Computed values

At the rev-vdW-DF2 level, a two-dimensional (2D) nanosheet of WCrO6 (P4/n, no. 85) (number of layers: 2) (remark: doubtful) shows a cleavage energy E_cl of 0.4 J/m^2.
At the GGA-PBE level, the (0001) surface of β-Ge3N4 (P63/m) (4.6 Å film) shows an EA of 5.6 eV.
According to PBE+D3(BJ), ordered MoS1.5Se0.5 (C2/m, no. 12) has a mean interlayer spacing ⟨d⟩ of 6.140 Å.
According to GGA-PBE, neutral Sn_Ge (site 5 of 5) in ordered Sn0.125Ge0.875 (Amm2, no. 38) (tin-rich, 32 atoms/cell) has a defect formation energy of 0.0 eV.
According to r2SCAN+SOC, TaNbC2 (P4/mmm) has an enthalpy of mixing ΔH_mix from the Fm-3m end members TaC and NbC of -2.533 meV/atom.
According to r²SCAN, the (100) surface of beta-GaAlO3 (C2/m) (17.9 Å film) has an EA of 3.3 eV.
At the LDA level, Cl_Se in MoSSe (P-6m2, no. 187) (1 out of 8) (remark: doubtful) shows a total spin magnetic moment of the cell of 0.000 μB and a maximum site-projected spin moment of 0.000 μB.
According to PBE0@PBE, a (001)-oriented ordered Sn0.5Ge0.5O2 surface (P-42_1m, no. 113) (18.3 Å thick) has a valence band maximum below the vacuum level of 7.6 eV.
According to GGA-PBEsol, Li3Cd (Fm-3m) has a lattice constant a of 6.572 Å, a density of 3.117 g/cm³, a mean NN distance of 2.846 Å and a shortest interatomic distance d_min of 2.846 Å.
According to LDA, a (100)-oriented Mn2Au5 surface (C2/m, no. 12) (13.5 Å thick) has an E_vac − E_F of 4.9 eV.
At the GGA-PBE level, the (110) surface of cubic BAs (F-43m) (8.5 Å film) shows a mean NN distance of 2.047 Å, a geometric slab thickness excluding atomic radii of 7.172 Å and a shortest interatomic distance d_min of 2.014 Å.
According to GGA-PBE, a (001)-oriented anatase-type zirconium(IV) oxide surface (13.5 Å thick) has a valence band maximum below the vacuum level of 5.9 eV.
At the LDA level, Mo substituting for Ti in TiNbC2 (R-3m) (1 in 7) (remark: doubtful: it includes the strain energy of another functional's geometry) shows an energy of substitution of 1.8 eV.
At the GGA-PBE level, F_Cl in tetragonal lanthanum oxide chloride (P4/nmm, no. 129) (1 out of 8) shows a computed widest gap in the density of states around E_F of 4.251 eV and a computed energy of the lowest unoccupied state relative to the highest occupied state of 4.251 eV.
According to GGA-PBE, CaMn2Sb2 (P-3m1, no. 164) has a maximum site-projected spin moment of 3.828 μB. Experimentally, CaMn2Sb2 (P-3m1) has an ordered moment of 3.46 μB (for Mn, neutron diffraction).
At the HSE level, a (11-20)-oriented CsRbSnF6 surface (P3m1, no. 156) (9.3 Å thick) shows a valence band maximum below the vacuum level of 9.8 eV.
At the GGA-PBEsol level, bcc indium metal shows a volume per atom of 26 Å3/atom. As measured, In (I4/mmm) has a volume of 26.14 Å³/atom (diffraction).
According to PET-OMat-S (machine-learned potential), FeCoTi2 (Fm-3m, no. 225) has a Debye temperature (elastic) of 441.4 K.
At the PBE+D3(BJ) level, a two-dimensional (2D) nanosheet of MoSTe (P-3m1, no. 164) (number of layers: 3) (remark: doubtful) shows an EA of 3.5 eV.
According to PBE0@PBE, the (0001) surface of K3P (P63/mmc) (14.6 Å film) has an EA of 1.3 eV.
According to r2SCAN+D3(BJ), a two-dimensional (2D) nanosheet of ordered HfS1.25Se0.75 (Cm, no. 8) (number of layers: 2) has a mean NN distance of 2.560 Å, a thickness d from the bottommost to the topmost atom of 9.350 Å and a mean interlayer spacing ⟨d⟩ of 6.073 Å.
At the PBEsol+SOC level, a (110)-oriented fcc iridium surface (Fm-3m, no. 225) (16.3 Å thick) shows a computed band gap E_g of 0.0 eV. Measurements on bulk Ir (Fm-3m) find a band gap of 0 eV (a metal, no gap).
At the r²SCAN level, a (11-20)-oriented In3AsSb2 surface (P-3m1, no. 164) (8.2 Å thick) shows an E_vac − E_F of 4.7 eV.
At the LDA (VWN) level, a sheet of Sb2S3 (R-3m) (2 layers) shows a hole eff. mass (directional harmonic avg.) of 0.883 m0.